## rhombohedral TiSiC2 (space group R3m, No. 160), +1% biaxial strain in the (0001) plane
GGA-PBEsol results
direction-averaged hole mass mh (harmonic mean): 1.368 m_e
strain energy Es: 2.823 meV per atom
mean in-plane stress σ∥ (positive = tensile): 3.899 GPa

## W2Re2S3Te5 (space group Pm)
rev-vdW-DF2 results
average volume per atom: 22.6 Å^3/atom

## tetragonal AgGeAs (space group P42/mmc, No. 131)
PET-OMAD-S (machine-learned potential) results
remark: without LO-TO splitting
highest Γ-point phonon frequency: 284 1/cm

## LuNbO4 (space group Cmmm)
r²SCAN results
calculated density: 7.156 g cm⁻³
mean nearest-neighbor separation: 2.016 angstrom
a: 6.844 angstrom
unit-cell edge length b: 7.025 angstrom
lattice constant c: 3.204 angstrom
average nearest-neighbor distance at the 6-coordinate Lu site: 2.201 angstrom

## 8H-SiC (space group P63mc), started as P63mc
GGA-PBEsol results
G_VRH: 186.7 GPa
polycrystalline Young's modulus (Hill): 437.2 GPa
elastic tensor component C11: 492.8 GPa
elastic tensor component C12: 115.0 GPa
elastic tensor component C13: 57.84 GPa
lab value: SiC (phase not stated): shear modulus = 179 GPa (ceramic, armour-grade tile, density 3.152 g/cm3, ultrasonic), Young's modulus = 400 GPa (fiber)

## MnFeCo2Ni4 (space group C2/m), -3.6% uniaxial strain along [001]
GGA-PBE results
magnetic moment: 1.30 μB per atom

## cubic Hf3InN4 (space group Pm-3m, No. 221)
GGA-PBEsol results
formation energy from the elements: -1.24 eV/atom

## Au, at 4 GPa
EAM (force field) results
average volume per atom: 16.5 Å^3/atom
lab value: Au (Fm-3m) at ambient pressure: volume = 16.96 Å³/atom (diffraction)

## cubic Cu4Ti3Al (space group Im-3m, No. 229)
EAM (force field) results
G_VRH: 22.31 GPa
polycrystalline Young's modulus (Hill): 62.09 GPa
elastic tensor component C11: 96.13 GPa
elastic tensor component C12: 95.04 GPa
elastic tensor component C44: 71.75 GPa
Poisson's ratio (Hill): 0.392

## rhombohedral GaAl3PAs3 (space group R3m, No. 160), +1% biaxial strain in the (0001) plane
GGA-PBE results
average volume per atom: 23.2 Å^3/atom

## monoclinic WTiSi4 (space group C2/m, No. 12)
GGA-PBE results
remark: doubtful: it includes the strain energy of another functional's geometry
formation energy from the elements: -0.37 eV/atom

## Li2CuTeS3I (space group Cm)
GGA-PBE results
direction-averaged hole mass mh (harmonic mean): 0.775 m_e
G_VRH: 8.81 GPa
polycrystalline Young's modulus (Hill): 23.88 GPa

## ZrSnTe4, sheet, +1% biaxial strain in its plane
GGA-PBE results
mean nearest-neighbor separation: 2.930 angstrom
separation of the outermost nuclei along the surface normal: 3.541 angstrom
minimum distance from Zr to its nearest neighbors: 2.916 angstrom
longest Zr–neighbour distance in the first coordination sphere: 2.929 angstrom

## rhombohedral Zn2SnGeO6 (space group R3, No. 146), +2% uniaxial strain along [0001]
LDA results
average lateral strain: -0.424 %

## cubic FePd (space group Pm-3m, No. 221)
PW91 results
remark: not the ground state
DOS within ~0.2 eV of EF: 1.363 states/eV per atom
⟨vF⟩: 2.936 10⁵ m/s
spin polarisation near the Fermi level: -83.17 %
largest local spin magnetic moment μ_spin: 3.029 Bohr magnetons
lab value: FePd (P4/mmm): ordered moment = 3.01 μB (for Fe, extrapolated from room temperature to 0 K, by neutron diffraction)

## cubic PbTiO3
GGA-PBE results
average volume per atom: 12.5 Å^3/atom
lab value: PbTiO3 (P4mm): volume = 12.66 Å³/atom (90 K, diffraction)